Calculated properties

At the r2SCAN level, the (110) facet of Ti4Fe5Ga (space group P4/mmm, tetragonal) (4.1 Å thick film) (remark: doubtful) shows a theoretical VBM–CBM gap of 0.00 eV. According to HSE06, Ta3Co4Ge2Si2 (space group Immm, orthorhombic) has a theoretical VBM–CBM gap of 0.00 eV. At the HSE06 level, the (001) facet of RuAsTe (space group P21/c, monoclinic) (14.7 Å thick film) shows a theoretical VBM–CBM gap of 0.00 eV. At the HISS level, a (11-20) film of ScInAl (about 14 Å thick, with Ga for the outermost Al) shows a theoretical VBM–CBM gap of 0.00 eV. At the HSE06 level, a (010)-oriented film of Mg2NiGa3 (about 8 Å thick, orientation given in the ordered crystal's axes, with cadmium in place of the outermost magnesium) shows a theoretical VBM–CBM gap of 0.00 eV. At the HSE06 level, Mg3Zn5S3O2SeTe2 (space group Pmm2, orthorhombic) (remark: doubtful) shows a theoretical VBM–CBM gap of 0.26 eV. According to TASK, the (110) facet of RuCo2Al (space group Fm-3m, cubic) (6.1 Å thick film) has a theoretical VBM–CBM gap of 0.00 eV. At the HSE06 level, the (110) facet of WO2 (space group Fm-3m, cubic) (13.8 Å thick film) shows a theoretical VBM–CBM gap of 0.00 eV. At the PBEsol level, Bi2S2Se (space group Immm, orthorhombic) shows a theoretical VBM–CBM gap of 0.75 eV. At the r2SCANh level, HgZn4STe4 (space group I-4, tetragonal) shows a theoretical VBM–CBM gap of 1.92 eV. According to optB86b-vdW, the (101) facet of PdNi2Al3 (space group P4/mmm, tetragonal) (8.3 Å thick film) has a theoretical VBM–CBM gap of 0.00 eV. According to vdW-DF-cx, RuIrCo2Zn12 (space group Fmm2, orthorhombic) has a theoretical VBM–CBM gap of 0.00 eV. At the HSE06 level, a (010)-oriented film of SrSn2Se3 (about 11 Å thick, orientation given in the ordered crystal's axes, with tellurium in place of the outermost selenium) shows a theoretical VBM–CBM gap of 1.08 eV. In the lab, bulk LaVO4 (monoclinic monazite, P21/c) shows a band gap of 3.5 eV (powder). At the HISS+SOC level, the (001) facet of LaVO4 (space group I41/a, tetragonal) (14.8 Å thick film) shows a theoretical VBM–CBM gap of 5.35 eV. At the HSE06 level, the (11-20) surface of HgGeS (space group P3m1) (5.3 Å film) shows a theoretical VBM–CBM gap of 1.69 eV. At the HSEsol level, the (111) facet of Cs2BiF6 (space group Fm-3m, cubic) (10.7 Å thick film) shows a theoretical VBM–CBM gap of 0.00 eV. At the HSE06 level, the (10-10) facet of NiAuIn2 (space group P-3m1, trigonal) (14.4 Å thick film) shows a theoretical VBM–CBM gap of 0.00 eV. According to HSE06, BaIr2In5 (space group Immm) has a theoretical VBM–CBM gap of 0.00 eV. According to r2SCAN+D3(BJ)-ATM, RbK2TiCl6 (space group R-3) has a theoretical VBM–CBM gap of 0.77 eV. At the r2SCAN level, Mg2NiAg (space group Fm-3m, cubic) shows a theoretical VBM–CBM gap of 0.00 eV. According to HISS+SOC, the (110) facet of Ag2CdGeSe2Te2 (space group Fmm2, orthorhombic) (15.3 Å thick film) has a theoretical VBM–CBM gap of 1.76 eV. According to HISS, TiSn4Se10 (space group C2/m, monoclinic) has a theoretical VBM–CBM gap of 1.00 eV. According to LDA, the (100) facet of In2GaAlTe4 (space group I-42m, tetragonal) (16.6 Å thick film) (remark: doubtful: the cells may differ in a second way, such as a distortion that only some of them made, so their differences needn't come from the stated change) has a theoretical VBM–CBM gap of 0.28 eV. According to HISS+SOC, the (010) facet of BaAgSbSe3 (space group P21/m, monoclinic) (8.5 Å thick film) has a theoretical VBM–CBM gap of 1.91 eV.